Computed values

* ScSbSe2Te (R3m, rhombohedral): PBE+D3(BJ) calculated band gap 0.51 eV
* Na3Li3Cl4Br2 (C2/m): GGA-PBEsol calculated band gap 4.79 eV
* NiCo2Si6 (Immm, orthorhombic), (100) facet, film 5.7 angstroms in thickness: BLYP calculated band gap 0.00 eV
* ZnSiN2 (R3m, rhombohedral), (11-20) facet, film 6.2 angstroms in thickness: GGA-PBE calculated band gap 1.39 eV
* Mo3WSeS5Te2 (Pm, monoclinic): GW (G0W0@PBE) calculated band gap 0.87 eV
* In2SeS (R3m, rhombohedral), two-dimensional crystal, 4 monolayers: HSE06@PBE calculated band gap 1.32 eV
* MnP-type CrP, (100) facet, film 10.7 angstroms in thickness: GGA-PBE (remark: doubtful) calculated band gap 0.00 eV
* chalcostibite CuSbS2 (Pnma), (100) surface, 15.0 Å film: r2SCAN+rVV10 calculated band gap 0.29 eV [measured: bulk CuSbS2 (Pnma): band gap 1.5 eV]
* La2GeI2 (C2/m, monoclinic): r2SCAN+rVV10 calculated band gap 0.59 eV
* Mo2W2S5Se3 (Cm, monoclinic): HSE06@PBE calculated band gap 1.45 eV
* GaAl2As3 (Imm2), (010) surface, 6.0 Å film: HSE06@PBE calculated band gap 0.85 eV
* Na3AsS4 (P-421c, tetragonal), (001) facet, film 7.2 angstroms in thickness: HSE06@PBE calculated band gap 3.30 eV
* rutile ZnF2 (P42/mnm), (110) surface, 10.2 Å film: PBE+D3(BJ) calculated band gap 3.15 eV [measured: bulk ZnF2 (P42/mnm): band gap 7.0 eV]
* Si2CGe (P3m1, trigonal), (11-20) facet, film 3.4 angstroms in thickness: r²SCAN calculated band gap 0.86 eV
* alpha-quartz GeO2 (P3221, trigonal): HSE06@PBE calculated band gap 5.46 eV [measured: band gap 6.6 eV (hexagonal, quartz type)]
* ZrO2 (P42/nmc, tetragonal), (100) facet, film 7.2 angstroms in thickness: HSE06@PBE calculated band gap 5.36 eV [measured: bulk ZrO2 (tetragonal, P42/nmc): band gap 5.8 eV]
* hexagonal CdTe, (10-10) facet, film 4.0 angstroms in thickness: HSE06@PBE calculated band gap 2.37 eV [measured: CdTe (P63mc): band gap 1.47 eV (film, UV-Vis absorption)]
* Sn5Si3 (P-43m, cubic): HSE calculated band gap 0.40 eV
* ZrPtS2Se2 (Pm): DFT-LDA calculated band gap 0.33 eV
* SnSiO4 (P-421m, tetragonal), (100) facet, film 6.7 angstroms in thickness: PBEsol+D3(BJ) calculated band gap 1.94 eV
* TaLaO4 (C2/c, monoclinic): GGA-PBEsol calculated band gap 4.01 eV
* diamond cubic Si (Fd-3m), (110) surface, 11.5 Å film, hydrogen-capped: vdW-DF-cx calculated band gap 0.97 eV [measured: bulk Si (diamond, Fd-3m): band gap 1.17 eV]
* InAlPBi (Cm, monoclinic): PBE+D3 calculated band gap 0.00 eV
* IrTe2 (C2/m, monoclinic): AM05 calculated band gap 0.00 eV [measured: band gap 0 eV (a metal, no gap)]
* matlockite-type SrFBr, (100) facet, film 6.3 angstroms in thickness: HSE06@PBE calculated band gap 4.92 eV
* Pb2SeS (P4/mmm, tetragonal): DFT-LDA calculated band gap 0.21 eV [measured: PbS0.5Se0.5 (alloy, Fm-3m): band gap 0.33 eV (300 K)]
* GaIn3Se4 (I-42m, tetragonal): r²SCAN calculated band gap 0.18 eV
* GaInS2 (R3m, rhombohedral), two-dimensional crystal, 2 monolayers: HSE06@PBE calculated band gap 2.20 eV
* GaAu (Pnma, orthorhombic), (001) facet, film 12.7 angstroms in thickness: GGA-PBE calculated band gap 0.00 eV [measured: bulk GaAu (Pnma): band gap 0 eV (a metal, no gap)]
* CdMnS2 (R3m), (11-20) surface, 4.1 Å film: HSE (remark: not the ground state) calculated band gap 2.38 eV [measured: bulk Mn0.5Cd0.5S (alloy): optical gap 2.24 eV (powder, direct-gap plot, (αhν)^2, diffuse reflectance Tauc plot)]
* 2H-SiC (P63mc, hexagonal), (10-10) facet, hydrogen-terminated film, 13.3 Å thick: PBE0@PBE calculated band gap 4.21 eV [measured: bulk SiC (2H, P63mc): band gap 3.2 eV]
* NiPtSi (I-4m2, tetragonal): AM05 calculated band gap 0.00 eV [measured: NiPtSi (P-62m): band gap 0 eV (metallic, no gap)]